First-principles data

Experimentally, MoS2 (2H monolayer, P63/mmc) has an ionisation energy of 6.02 eV (monolayer, UPS).
Task: estimate the PBE+D3(BJ) result for an isolated sheet of rhombohedral moly disulfide (4 layers) (remark: doubtful).
Answer: valence band maximum below the vacuum level 5.06 eV

Task: estimate the DFT-r2SCAN result for a substitutional carbon impurity at the arsenic site (CAs) (site 2 of 2) in Ga3As2Sb in P3m1, #156 (25% C).
Answer: length of lattice vector a 3.946 Å, cell length c 10.09 Å, average bond length at the dopant site (4 nearest neighbors) 2.218 Å and volume change per atom -8.455 %

Q: What does PET-OMat-S (machine-learned potential) give for In2Al4As3P3 in P3m1, #156?
A: The bulk modulus is 65 GPa.

As measured, BN (P63mc) has a formation enthalpy of -262 kJ/mol (w-BN (wurtzitic), 298 K, derived from measured w-BN to h-BN transformation enthalpy, differential scanning calorimetry).
Q: What does DFT-PBEsol give for w-boron nitride in P6_3mc, #186?
A: The formation energy from the elements is -1.37 eV atom⁻¹.

Task: estimate the PET-OMat-S (machine-learned potential) result for Nb3NiZn in I4mm, #107.
Answer: modulus of rigidity (Hill average) 44.79 GPa, Young's modulus (Voigt–Reuss–Hill average) 122.5 GPa, elastic stiffness c11 199.9 GPa, elastic stiffness c12 133.8 GPa, elastic stiffness c13 123.8 GPa and elastic stiffness c33 229.8 GPa

Task: estimate the HSEsol result for the (11-20) surface of Al4P2AsSb in R3m (8.0 Å film).
Answer: valence band maximum below the vacuum level 5.61 eV

Q: What does DFT-PBE give for the (001) surface of IrRh2Al3 in C2/m (12.6 Å film) (remark: doubtful: it includes the strain energy of another functional's geometry)?
A: The γ_surf is 1.85 J m-2.

Q: What does DFT-PBE give for a (100)-oriented film of RuCoSi2 (about 9 Å thick, with Pt for the outermost Ru)?
A: The calculated band gap is 0.00 eV.